With DFT-PBEsol, we obtain for CdMgSSe (space group Cm) a shear modulus (Hill average) of 15.69 GPa, a Young's modulus (Hill average) of 42.89 GPa, a Poisson's ratio (Hill average) of 0.366, a longitudinal speed of sound in a polycrystal of 4.279 km/s and a transverse speed of sound in a polycrystal of 1.964 km/s.

With DFT-r2SCAN, we obtain for InGa₃NP₂As (space group Pmm2) (+1.5% biaxial strain in the (001) plane) a lattice constant a of 3.887 Å, a lattice constant b of 7.706 Å, a lattice constant c of 5.280 Å, a density of 4.986 g/cm³, a mean distance to the nearest neighbour of 2.202 Å and a shortest distance from Ga to its first shell of neighbours of 1.980 Å.

Calculations on MgYCo4 (space group F-43m) with DFT-HSE06 yield a volume of 15 Å³/atom.

With SOGGA, we obtain for MgCdO₂ (space group R3m) (remark: doubtful) a mean electronic relative permittivity of 5.066 and a long-wavelength refractive index (mean over directions) of 2.251.

With r2SCAN-L, we obtain for AsTe (space group I4/mmm) a volume of 28 Å³/atom.

Calculations on CdAlAsS (space group R3m) with DFT-PBEsol yield a volume of 24 Å³/atom.

With DFT-PBEsol, we obtain for Ag₆In (space group C2/m) a density of states within about 0.2 eV of the Fermi level of 0.278 states/eV per atom, a shear modulus (Hill average) of 32.43 GPa, a Young's modulus (Hill average) of 88.64 GPa, a Poisson's ratio (Hill average) of 0.367, a longitudinal speed of sound in a polycrystal of 3.838 km/s and a transverse speed of sound in a polycrystal of 1.760 km/s.

With r2SCAN+SOC, we obtain for HfMo₃Ga₂C₂ (space group P3m1) a volume of 14 Å³/atom.

With DFT-r2SCAN, we obtain for Co₂Ir (space group P6̄m2) (on the lattice of Ru2Ir) (remark: without LO-TO splitting) a highest zone-center phonon of 213 cm-1.

With HISS+SOC, we obtain for HfTiTaPd (space group P4mm) a density of states within about 0.2 eV of the Fermi level of 0.678 states/eV per atom and a mean Fermi velocity of 5.060 10⁵ m/s.

With DFT-HSE06, we obtain for BaFeCoP₂ (space group I4̄m2) a formation energy of -0.5 eV/atom.

Calculations on NbRh₃Ga₂ (space group P4/mmm) (on the lattice of VRh3Ga2) with DFT-r2SCAN (remark: without LO-TO splitting) yield a highest zone-center phonon of 266 cm-1.

Calculations on K2MgGeSe4 (space group I-42m) (+1.2% biaxial strain in the (110) plane) with DFT-r2SCAN yield an energy relative to the unstrained cell of 1.395 meV/atom and a mean in-plane stress, positive in tension of 0.674 GPa.

With DFT (LDA), we obtain for Ca₂MnO₃ (space group Immm) a volume of 12 Å³/atom.

With MACE-MPA-0 (machine-learned potential), we obtain for Ba3O2S (space group P-3m1) a volume of 25 Å³/atom.

With SOGGA, we obtain for CoRh₂Ni₃Zn₆ (space group Immm) a volume of 12 Å³/atom.

With DFT-r2SCAN, we obtain for MgZn4Te5 (space group I-4) a density of 5.187 g/cm³, a mean distance to the nearest neighbour of 2.664 Å, a lattice constant a of 9.775 Å, a lattice constant c of 6.191 Å and a mean distance from the Te site to its 4 nearest neighbours of 2.679 Å.

Calculations on wurtzite CdS (+1% uniaxial strain along [11-20]) with DFT-PBEsol yield an energy relative to the unstrained cell of 0.311 meV/atom and a uniaxial stress, positive in tension of 0.490 GPa.

With SOGGA, we obtain for AuGeAs (space group P3m1) a formation energy of 0.0 eV/atom.

With DFT-HSE06, we obtain for In₄AlAs₃Sb₂ (space group Cm) (remark: doubtful: it includes the strain energy of another functional's geometry) a formation energy of -0.3 eV/atom.

With DFT-PBEsol, we obtain for Tl₂CdZnF₆ (space group P4/mmm) (+2.4% biaxial strain in the (001) plane) a volume of 16 Å³/atom.

With PET-MAD-S 1.6+D3(BJ) (machine-learned potential), we obtain for β-TeO₃ a mean lattice thermal conductivity at 300 K of 64.15 W/(m K), a lattice thermal conductivity across the c axis at 300 K of 55.09 W/(m K), a lattice thermal conductivity along the c axis at 300 K of 82.25 W/(m K) and a mean lattice thermal conductivity at 300 K with a single isotope of each element of 66.92 W/(m K).

Calculations on GaP (space group P4₂/mnm) with DFT-PBEsol (remark: without LO-TO splitting) yield a highest zone-center phonon of 394 cm-1. Measurements on GaP (zinc blende, F-43m) find a highest zone-centre phonon of 367 cm⁻¹ (Raman spectroscopy).

Calculations on YSc6InN8 (space group Cmmm) with PET-MAD-S 1.6 (machine-learned potential) (remark: without LO-TO splitting) yield a highest zone-center phonon of 658 cm-1.